| crystal | space group | system | theory | remark | result | experiment |
|---|---|---|---|---|---|---|
| Ba2CuO2Te | P4/mmm, #123 | - | MACE-MPA-0 (machine-learned potential) | - | formation energy -1.77 eV/atom | - |
| NiPdGe2 | Pmn21, #31 | 2/2 superlattice | MACE-MPA-0 (machine-learned potential) | - | GH 41.08 GPa; Hill Young's modulus EH 110.2 GPa | - |
| A-type Y2O3 | - | - | DFT (PBEsol) | - | one-third of the trace of the high-frequency dielectric tensor 4.503; direction-averaged n(0) 2.122; optical birefringence (extraordinary minus ordinary) -0.042 | Y2O3 (Ia-3): electronic permittivity = 3.7 (from n squared); Y2O3 (bixbyite, Ia-3): refractive index = 1.8892 (at 1000 nm) |
| TaSe2 | - | atomically thin sheet | MS2 | - | workfunction 5.51 eV | - |
| stannite Cu2MnSnS4 | I-42m | - | DFT (PBE) | - | density of electronic states g(E) within roughly 0.4 eV on either side of the Fermi level 0.161 states/eV per atom; electron spin polarization in an energy window around EF 12.06 %; maximum atom-resolved spin moment 4.114 μ_B | ordered moment = 4.28 μB (single crystal, for Mn, 2 K, single-crystal neutron diffraction) |
| ordered SiTe0.5S1.5 | C2, #5 | - | optB88-vdW | - | reciprocal of the direction-averaged inverse hole effective mass 1.836 m₀ | - |
| BiSbSTe2 | - | atomically thin sheet | PBE+D3 | doubtful: it includes the strain energy of another functional's geometry | formation energy -0.19 eV/atom | - |
| C15 HfCo2 | Fd-3m, #227 | - | LDA (VWN) | - | magnetization M 0.17 μB/atom | - |
| HfZrS2Te2 | Pm, #6 | - | PBE+D3(BJ) | - | density of electronic states g(E) within roughly 0.4 eV on either side of the Fermi level 0.227 states/eV per atom | - |
| PdBrCl | P2/c, #13 | 2/2 superlattice | GLLB-SC | - | reciprocal of the direction-averaged inverse hole effective mass 2.246 m₀ | - |
| ZrC | P63mc, #186 | - | MACE-MPA-0 (machine-learned potential) | - | average volume per atom 15.3 Å³/atom | ZrC (Fm-3m): volume = 12.98 Å³/atom (298 K, diffraction) |
| Zn4Se2TeS | Pm, #6 | 1/1 superlattice | DFT (PBEsol) | - | reciprocal of the direction-averaged inverse hole effective mass 0.267 m₀ | - |